PdCu7O6 (C2/m, monoclinic) was studied in r²SCAN+U, where its mean atomic volume equals 12.2 A^3/atom.

Si3O6I (R-3m, rhombohedral) was studied in r2SCAN meta-GGA, where its mean atomic volume equals 17.4 A^3/atom.

Within r2SCAN meta-GGA, RaBa4SrIn4NOF25 (Pm) is found to have a mean atomic volume of 14.5 A^3/atom.

Within DFT (PBEsol), Al2FeLu (Cmcm, orthorhombic) is found to have a mean atomic volume of 16.6 A^3/atom.

AuMoVNb (P4/nmm, tetragonal) was studied in DFT (PBEsol), where its mean atomic volume equals 15.8 A^3/atom.

ScSiBi4 (C2/m, monoclinic) was studied in r²SCAN+rVV10, where its mean atomic volume equals 30.1 A^3/atom.

VMnB (Cmcm) was studied in r2SCAN meta-GGA, where its mean atomic volume equals 10.5 A^3/atom.

MnF3 (P6/m, hexagonal) was studied in r²SCAN+U+rVV10, where its mean atomic volume equals 15.5 A^3/atom. Experimentally, MnF3 (C2/c) has a volume of 12.55 Å³/atom (diffraction).

Within r²SCAN+rVV10, Bi5SrO9 (P1, triclinic) is found to have a mean atomic volume of 17.0 A^3/atom.

AlCu2Ti3 (Fd-3m, cubic) was studied in r2SCAN meta-GGA, where its mean atomic volume equals 15.0 A^3/atom.

Pd3Ru2Sb5 (P21/c, monoclinic) was studied in r²SCAN+rVV10, where its mean atomic volume equals 19.2 A^3/atom.

Within r²SCAN+rVV10, BiBaCs (P-62m, hexagonal) is found to have a mean atomic volume of 48.5 A^3/atom.